First-principles data

Cd2HgSSe2 in I-4m2
functional: GGA-PBEsol
volume: 27.3 Å³ per atom

CsCl-type RuTi, +2% (110) biaxial strain
functional: PET-OMat-S (machine-learned potential)
volume: 15.0 Å³ per atom
observed: unstrained RuTi (Pm-3m): volume = 14.47 Å³/atom (diffraction)

SiO2 in Cc, at 6 GPa
functional: Vashishta (force field)
volume: 12.1 Å³ per atom
observed: SiO2 (Cc) at ambient pressure: volume = 14.74 Å³/atom (diffraction)

O3-NaO2Rh
functional: GGA-PBEsol
volume: 10.8 Å³ per atom
observed: volume = 10.75 Å³/atom (diffraction)

β-lead(IV) oxide in P42/mnm, at p = 6 GPa
functional: MACE-MPA-0 (machine-learned potential)
volume: 14.1 Å³ per atom
observed: PbO2 (P42/mnm) at ambient pressure: volume = 13.87 Å³/atom (diffraction)

BaFe2P2 in I4/mmm
functional: PET-OMAD-S (machine-learned potential)
volume: 17.3 Å³ per atom
observed: volume = 18.35 Å³/atom (diffraction)

copper tantalum sulfide in I-42m
functional: PET-MAD-S 1.6 (machine-learned potential)
volume: 18.6 Å³ per atom

Au in Fm-3m
functional: WC
volume: 17.3 Å³ per atom
observed: volume = 16.96 Å³/atom (diffraction)

NiW3 in Pm-3m
functional: revPBE
volume: 15.1 Å³ per atom

magnesium acetylide in I4/mmm
functional: GGA-PBE
volume: 12.4 Å³ per atom

N2NbTi in P-6m2
functional: DFT-LDA
volume: 9.7 Å³ per atom

zinc-blende AlP in F-43m
functional: GFN1-xTB (tight binding)
volume: 21.5 Å³ per atom

Al2C2Ca in P-3m1
functional: GGA-PBEsol
volume: 12.8 Å³ per atom

CuTa2W in P4/mmm
functional: GGA-PBE
volume: 16.2 Å³ per atom

fluorite-type lanthanum dihydride
functional: r²SCAN
volume: 15.2 Å³ per atom
observed: volume = 15.09 Å³/atom (diffraction)

CoNi3Al4 in Im-3m
functional: EAM (force field)
volume: 11.5 Å³ per atom

PbF2 in Fm-3m
functional: GGA-PBEsol
volume: 17.1 Å³ per atom
observed: volume = 18.02 Å³/atom (diffraction)

cubic boron arsenide, -1.5% uniaxial deformation along [110]
functional: r²SCAN
volume: 13.6 Å³ per atom
observed: unstrained BAs (F-43m): volume = 13.63 Å³/atom (diffraction)

Hg2ZnSe3 in P3m1
functional: Stillinger-Weber (force field)
volume: 26.2 Å³ per atom

Al3N2P in P3m1
functional: GGA-PBE
volume: 13.5 Å³ per atom

rock-salt PbTe in Fm-3m
functional: GGA-PBEsol
volume: 33.4 Å³ per atom
observed: volume = 33.36 Å³/atom (120 K, diffraction)

3C-aluminum nitride
functional: PET-OMAD-S (machine-learned potential)
volume: 10.5 Å³ per atom
observed: AlN (P63mc): volume = 10.43 Å³/atom (diffraction)

rock-salt tin arsenide
functional: SevenNet-0 (machine-learned potential)
volume: 24.7 Å³ per atom

TiNbCo6 in P-6m2
functional: GGA-PBE
volume: 11.7 Å³ per atom

ε-ZrH2 in I4/mmm, at 5 GPa
functional: GGA-PBEsol
volume: 8.6 Å³ per atom
observed: ZrH2 (I4/mmm) at ambient pressure: volume = 9.13 Å³/atom (diffraction)

RhRuTaTi in P4mm
functional: WC
volume: 15.0 Å³ per atom

magnesia
functional: PET-OMAD-S (machine-learned potential)
volume: 9.4 Å³ per atom
observed: volume = 9.35 Å³/atom (300 K, diffraction)

B2 YMg in Pm-3m
functional: TPSS
volume: 27.2 Å³ per atom
observed: volume = 27.20 Å³/atom (diffraction)

zinc(II) selenide
functional: GGA-PBEsol
volume: 22.4 Å³ per atom
observed: volume = 22.76 Å³/atom (diffraction)

wurtzite zinc telluride in P63mc, +1.6% uniaxial deformation along [0001]
functional: bond-order (force field)
volume: 27.6 Å³ per atom
observed: unstrained ZnTe (P63mc): volume = 27.59 Å³/atom (diffraction)

As2CaMg2 in P-3m1, at p = 1 GPa
functional: GGA-PBEsol
volume: 22.5 Å³ per atom
observed: As2CaMg2 (P-3m1) at ambient pressure: volume = 23.26 Å³/atom (diffraction)

silicon carbide in P-6m2
functional: PET-OMat-S (machine-learned potential)
volume: 9.1 Å³ per atom
observed: SiC (R3m): volume = 10.35 Å³/atom (diffraction)